First-principles data

NaCuLu2O4 in I-4m2 was studied in DFT-PBEsol, where its density equals 8.477 g/cm³, its mean distance to the nearest neighbour equals 2.201 Å, its lattice constant a equals 4.363 Å and its mean distance from the Cu site to its 4 nearest neighbours equals 2.205 Å.
Within DFT-PBEsol, HfZrN2 in P-3m1 is found to have a density of 10.69 g/cm³ and a mean distance to the nearest neighbour of 2.256 Å.
In3Ga2N4As in Imm2, orthorhombic was studied in DFT-PBEsol, where its density equals 6.482 g/cm³, its mean distance to the nearest neighbour equals 2.104 Å, its lattice constant a equals 3.453 Å, its lattice constant b equals 3.590 Å, its lattice constant c equals 25.41 Å and its mean distance from the N site to its 4 nearest neighbours equals 2.108 Å.
Within DFT-PBE, Ta2Ru3Al3 in Pmmm is found to have a density of 10.19 g/cm³, a mean distance to the nearest neighbour of 2.664 Å, a lattice constant a of 3.097 Å, a lattice constant b of 4.385 Å, a lattice constant c of 8.950 Å and a mean distance from the Al site to its 12 nearest neighbours of 2.843 Å.
body-centered cubic Rb was studied in DFT-PBEsol, where its density equals 1.650 g/cm³, its mean distance to the nearest neighbour equals 4.817 Å, its lattice constant a equals 5.562 Å and its mean distance from the Rb site to its 8 nearest neighbours equals 4.817 Å. As measured, it has a density of 1.52 g/cm³ (293 K) and a = 5.62 Å (bcc, equilibrium value at absolute zero).
Within DFT-PBEsol, CsCl-type TiFe is found to have a density of 6.968 g/cm³, a mean distance to the nearest neighbour of 2.523 Å, a lattice constant a of 2.913 Å and a mean distance from the Fe site to its 12 nearest neighbours of 2.653 Å. Measurements on it find a density of 6.5 g/cm³ (CsCl type) and a = 2.978 Å (295 K, powder X-ray diffraction).
Within DFT-PBE, BaZrIn3Sn3 in P4mm, tetragonal is found to have a density of 7.045 g/cm³, a mean distance to the nearest neighbour of 3.241 Å, a lattice constant a of 4.778 Å, a lattice constant c of 9.592 Å and a mean distance from the Ba site to its 12 nearest neighbours of 3.482 Å.
Cs2NaLaF6 in Fm-3m was studied in DFT-PBE, where its density equals 4.312 g/cm³, its mean distance to the nearest neighbour equals 2.534 Å, its lattice constant a equals 9.414 Å and its mean distance from the La site to its 6 nearest neighbours equals 2.329 Å.
Within DFT-PBE, Sr2NbZrO6 in P4/mmm, tetragonal is found to have a density of 5.409 g/cm³, a mean distance to the nearest neighbour of 2.215 Å, a lattice constant a of 4.117 Å, a lattice constant c of 8.249 Å and a mean distance from the Nb site to its 6 nearest neighbours of 2.045 Å.
Within DFT-PBEsol, Rb4PtPdC4 in P-3m1, trigonal is found to have a density of 4.457 g/cm³, a mean distance to the nearest neighbour of 2.155 Å, a lattice constant a of 5.339 Å, a lattice constant c of 10.43 Å and a mean distance from the Rb site to its 9 nearest neighbours of 3.367 Å.
In2Ge2O5 in P-3m1, trigonal was studied in rev-vdW-DF2, where its density equals 6.152 g/cm³, its mean distance to the nearest neighbour equals 2.252 Å, its lattice constant a equals 3.359 Å, its lattice constant c equals 12.56 Å and its mean distance from the In site to its 3 nearest neighbours equals 2.091 Å.
InGaAl2As2Sb2 in Cc, monoclinic was studied in DFT-PBE, where its density equals 4.660 g/cm³, its mean distance to the nearest neighbour equals 2.566 Å, its lattice constant a equals 12.11 Å, its lattice constant b equals 8.625 Å, its lattice constant c equals 8.624 Å and its β of the conventional cell equals 90.24 °.